First-principles data

We ran r2SCAN on trigonal Bi6Au2U [#164] and found that its largest atomic moment is 2.50 μB, its magnetisation is 0.00 T, its size of the spin polarisation at Fermi level is 0.0 % and its lead of parallel spins over the best other order is -24 meV per magnetic atom.

We ran PBE0 on NaLuHgF6 [P-62c] and found that its energy of formation is -3.02 eV per atom.

In the lab, Mn3N2 (I4/mmm) shows a formation enthalpy of -191.63 kJ/mol (298 K). When hexagonal trimanganese dinitride [#194] is calculated with PBE, the energy of formation is -0.14 eV per atom.

When orthorhombic CoMnSi [#46] (transition: Curie) is calculated with PBE force theorem, the Curie-Weiss temperature by the force theorem is 912 K, the magnon bandwidth by the force theorem is 553 meV and the spin-wave stiffness by the force theorem is 285 meV Å².

When La2PdH2O2 [I4/mmm] is calculated with r2SCAN, the energy of formation is -2.07 eV per atom.

When BiScO2Cl2 [P4mm] is calculated with HSE06, the calculated band gap is 4.09 eV.

We ran HSE06 on orthorhombic InZn2AgS4 [#31] and found that its volume is 22.2 Å³ per atom.

We ran the learned potential PET-OMATPES, at its own relaxed structure and not DFT's on cubic Ga6FeCa2 [#225] and found that its volume in a learned potential, at its own relaxed structure is 18.83 Å³ per atom, its formation energy in a learned potential, at its own relaxed structures is -0.376 eV per atom and its energy above rivals in a learned potential, at its own relaxed structures is 69 meV per atom.

We ran r2SCAN on monoclinic ZnKSb5O12 [#12] and found that its volume is 15.2 Å³ per atom.

We ran r2SCAN+rVV10 on tetragonal rubidium niobate [#127] and found that its density is 5.56 g/cm³ and its cohesive energy is 5.99 eV/atom.

When orthorhombic Pt3Mg5Nd [#38] is calculated with r2SCAN, the volume is 19.7 Å³ per atom.

When TiRhLiO4 (spinel, Fd-3m) is measured, the density is 4.94 g/cm³ (X-ray). We ran r2SCAN on monoclinic TiRhLiO4 [#6] and found that its density is 5.11 g/cm³, its energy above competing phases is 34 meV/atom and its cohesive energy is 5.51 eV/atom.

When orthorhombic chromium thiochloride [#62] is calculated with PBE, the calculated band gap is 1.10 eV.

We ran r2SCAN on YInF6 [P-1] and found that its net moment is 0.00 μB per atom.

When CoPt3O6 [Cmmm] is calculated with r2SCAN, the density is 11.03 g/cm³, the energy above competing phases is 43 meV/atom and the cohesive energy is 4.64 eV/atom.

When orthorhombic MnWP [#62] is calculated with r2SCAN, the energy of formation is -0.31 eV per atom.

When tetragonal VLaKO4 [#129] is calculated with r2SCAN+U, the net moment is 0.00 μB per atom.

We ran PBE on Ge5As2S5 [P3m1] and found that its volume is 21.7 Å³ per atom.

We ran HSE06 on Cs2SiAs2 [Ibam] and found that its calculated least direct gap is 2.11 eV.

When tetragonal TiNa4S4 [#121] is calculated with r2SCANh, the energy of formation is -1.43 eV per atom.

When orthorhombic Cs5I4Br [#44] is calculated with r2SCAN+rVV10, the energy of formation is -1.83 eV per atom.

We ran r2SCAN+rVV10 on orthorhombic Y(OH)F2·H2O [#62] and found that its density is 3.74 g/cm³, its energy above competing phases is 10 meV/atom and its cohesive energy is 4.89 eV/atom.

When triclinic Hf2YSbO8 [#1] is calculated with r2SCAN, the density is 7.97 g/cm³, the energy above competing phases is 32 meV/atom and the cohesive energy is 6.69 eV/atom.

Experimentally, TlInSe2 (I4/mcm) has a volume of 27.90 Å³/atom (diffraction). When tetragonal thallium indium selenide is calculated with HSE06, the volume is 29.1 Å³ per atom.